DFT results

With LAK, we obtain for Ni3Fe [R-3m] a total magnetic moment per atom of 1.25 μ_B/atom. Experiment gives Ni3Fe (Pm-3m) a saturation moment per atom of 1.183 μB (magnetic induction).

Calculations on Mn6AlGaC2 [Fm-3m] (uniaxially strained by +1.6% along [111]) with r²SCAN yield a total magnetic moment per atom of 1.68 μ_B/atom.

With PBEsol, we obtain for EuO [R3m] (remark: not the ground state) a total magnetic moment per atom of 0.00 μ_B/atom. Measurements on EuO (NaCl type, Fm-3m) find a saturation moment per atom of 3.4 μB (0 K).

With PBEsol, we obtain for CaFeF4 [I4/mcm] (+2.4% biaxial strain in (001), no Poisson relaxation) a total magnetic moment per atom of 0.67 μ_B/atom.

Calculations on LaBiFe2O6 [R3] (+1.6% biaxial strain in (0001), no Poisson relaxation) with PBEsol yield a total magnetic moment per atom of 0.60 μ_B/atom.

Calculations on Cs2Li3MnO4 [Ibam] with PBE+U yield a total magnetic moment per atom of 0.00 μ_B/atom.

With LDA, we obtain for MnNi [Pm-3m] (on the lattice of BeNi) a total magnetic moment per atom of 0.27 μ_B/atom.

Calculations on InVS2Se2 [P3m1] (using the BiVS2Se2 cell parameters) with LDA yield a total magnetic moment per atom of 0.12 μ_B/atom.

With r²SCAN, we obtain for K4BiVCl12 [R-3m] (remark: doubtful) a total magnetic moment per atom of 0.06 μ_B/atom.

Calculations on Ba3SrRu2O9 [P-3m1] with PBE (remark: doubtful) yield a total magnetic moment per atom of 0.08 μ_B/atom.

With PBEsol, we obtain for Ru3Co2Ni3 [P-4m2] (remark: doubtful) a total magnetic moment per atom of 0.44 μ_B/atom.

Calculations on NaLi3Ni4O8 [C2/m] with r²SCAN yield a total magnetic moment per atom of 0.25 μ_B/atom.

Calculations on Ruddlesden-Popper Sr2MnO4 (under 6 GPa) with PBE yield a total magnetic moment per atom of 0.43 μ_B/atom.

With PBEsol, we obtain for Ca2Ti2MnO8 [C2/m] (+2% isotropic strain within the (001) plane) a total magnetic moment per atom of 0.23 μ_B/atom.

Calculations on PtNi2 [I4/mmm] (on the lattice of PtCu2) with PBE yield a total magnetic moment per atom of 0.56 μ_B/atom.

With PBE, we obtain for Hf2VTiN4 [Cmmm] a total magnetic moment per atom of 0.13 μ_B/atom.

Calculations on MnCoNi6 [C2/m] (+1% isotropic strain within the (001) plane) with r²SCAN yield a total magnetic moment per atom of 1.22 μ_B/atom.

Calculations on Mn2Ir4HgGe [R-3m] (+1.5% isotropic strain within the (0001) plane) with PBEsol yield a total magnetic moment per atom of 1.02 μ_B/atom.

With PBEsol, we obtain for Fe5Co4Ni [P4/mmm] (+1% biaxial strain in the (001) plane) a total magnetic moment per atom of 2.12 μ_B/atom. When unstrained Fe5Co4Ni (alloy, Im-3m) is measured, the saturation moment per atom is 2.126 μB (300 K, VSM saturation at room temperature).

With PBEsol, we obtain for Pb2SbVO6 [Amm2] (uniaxially strained by -1% along [010]) a total magnetic moment per atom of 0.15 μ_B/atom.

Calculations on NbV3O8 [Cmmm] with LDA yield a total magnetic moment per atom of 0.33 μ_B/atom.

With r²SCAN, we obtain for a freestanding sheet of CoCl2 (under an in-plane biaxial strain of +1.2%) a total magnetic moment per atom of 1.00 μ_B/atom.

With LDA, we obtain for MnSe2 [Pnma] a total magnetic moment per atom of 0.00 μ_B/atom. Experimentally, MnSe2 (P-3m1) has a saturation moment per atom of 1.3 μB (monolayer, film, approximate, MBE-grown on GaSe-seeded GaAs).

Calculations on Fe6Co5Ni [Pmmm] (uniaxially strained by +0.8% along [010]) with PBE yield a total magnetic moment per atom of 2.18 μ_B/atom.